First-principles data

Q: What does HSE03 give for Rb2KOCl (Cmcm)?
A: The calculated band gap E_g is 2.12 eV.

Q: What does r2SCAN+D4 give for the (100) surface of SrAg5In (I-4m2) (3.6 Å film)?
A: The calculated band gap E_g is 0.00 eV.

Q: What does DFT (r2SCAN) give for ordered Ge1.5Si1.5C (Pm)?
A: The calculated band gap E_g is 0.00 eV.

Task: estimate the HSEsol result for a (10-10) slab of ZrPd4Al3 intermetallic (R-3m) (3.8 Å slab).
Answer: calculated band gap E_g 0.00 eV

Task: estimate the SG4 result for TiV2N (titanium vanadium nitride) (P4/nmm).
Answer: calculated band gap E_g 0.00 eV

Task: estimate the r2SCAN50 result for CsRbH2Cl4 (I422).
Answer: calculated band gap E_g 9.42 eV

Task: estimate the DFT (PBEsol) result for LiFeHfTiO6 (R3).
Answer: calculated band gap E_g 0.89 eV

Q: What does HISS give for a (110) slab of La2RhPdGe4 (lanthanum rhodium palladium germanide) (Amm2) (6.2 Å slab)?
A: The calculated band gap E_g is 0.00 eV.

Task: estimate the B1WC result for Al2S2Te (I41md).
Answer: calculated band gap E_g 3.62 eV

Task: estimate the vdW-DF-cx result for Mg2RhAl3 (P63/mmc).
Answer: calculated band gap E_g 0.00 eV

Task: estimate the DFT (r2SCAN) result for a (10-10) slab of Ti5V7 intermetallic (P-3m1) (4.3 Å slab).
Answer: calculated band gap E_g 0.00 eV

Q: What does HSE12s give for cubic CaAuBi?
A: The calculated band gap E_g is 0.00 eV.

Task: estimate the HSE12s result for Ni4Cu3 intermetallic (I4/mmm).
Answer: calculated band gap E_g 0.00 eV

Task: estimate the hybrid DFT (HSE06) result for a (10-10) slab of Ti2InN MAX phase (13.2 Å slab).
Answer: calculated band gap E_g 0.00 eV
In the lab, bulk Ti2InN (Cr2AlC type, P63/mmc) shows a band gap of 0 eV (a metal, no gap).

Task: estimate the r2SCAN+SOC result for a (100) slab of IrPt4Pd3 intermetallic (I4/mmm) (9.7 Å slab).
Answer: calculated band gap E_g 0.00 eV

Task: estimate the hybrid DFT (HSE06) result for Ga4N2PAs (Cm).
Answer: calculated band gap E_g 0.00 eV

Q: What does DFT (PBEsol) give for a (001) slab of Y2PbTe4 (yttrium lead telluride) (C2/m) (13.6 Å slab)?
A: The calculated band gap E_g is 0.41 eV.

Task: estimate the hybrid DFT (HSE06) result for TaMo3W2Al2 intermetallic (I4mm).
Answer: calculated band gap E_g 0.00 eV

Task: estimate the hybrid DFT (HSE06) result for the (110) surface of Hf2AgCu (P4mm) (7.0 Å film).
Answer: calculated band gap E_g 0.00 eV

Task: estimate the DFT (r2SCAN) result for a (010) slab of In2AlNP2 (Imm2) (9.8 Å slab).
Answer: calculated band gap E_g 0.37 eV

Task: estimate the vdW-DF2 result for the (010) surface of CrRu2 (Pnma) (6.0 Å film) (remark: doubtful).
Answer: calculated band gap E_g 0.00 eV

Task: estimate the DFT-LDA result for RbKPb2Sb2 (rubidium potassium lead antimonide) (Cm).
Answer: calculated band gap E_g 0.26 eV

Task: estimate the HSE06+D3 result for CdI2-type SiS2 (P-3m1).
Answer: calculated band gap E_g 2.26 eV

Q: What does TM give for In5NP2Sb2 (Cm)?
A: The calculated band gap E_g is 0.00 eV.

Q: What does hybrid DFT (HSE06) give for Be3N2 (beryllium nitride) (P63/mmc)?
A: The calculated band gap E_g is 4.66 eV.
When Be3N2 (Ia-3) is measured, the band gap is 3.8 eV (film, ellipsometry).

Q: What does WC give for Li2ZnSiS2Te2 (C2)?
A: The calculated band gap E_g is 1.70 eV.

Q: What does mBJ give for Ag3LaGa2O6 (silver lanthanum gallium oxide) (C2/m)?
A: The calculated band gap E_g is 1.86 eV.

Task: estimate the HSE12s result for Nb2Cu3Al intermetallic (P63/mmc).
Answer: calculated band gap E_g 0.00 eV

Q: What does DFT (PBEsol) give for the (100) surface of WPtNi2 (I-4m2) (3.6 Å film)?
A: The calculated band gap E_g is 0.00 eV.

Q: What does HSEsol give for a (10-10) slab of SrMgAl4 intermetallic (P6/mmm) (4.0 Å slab)?
A: The calculated band gap E_g is 0.00 eV.

Task: estimate the hybrid DFT (HSE06) result for a (110) slab of Nb2Ru3In intermetallic (P4/mmm) (9.0 Å slab).
Answer: calculated band gap E_g 0.00 eV

Q: What does DFT (r2SCAN) give for a (010) slab of BaTeI (Immm) (9.7 Å slab)?
A: The calculated band gap E_g is 1.43 eV.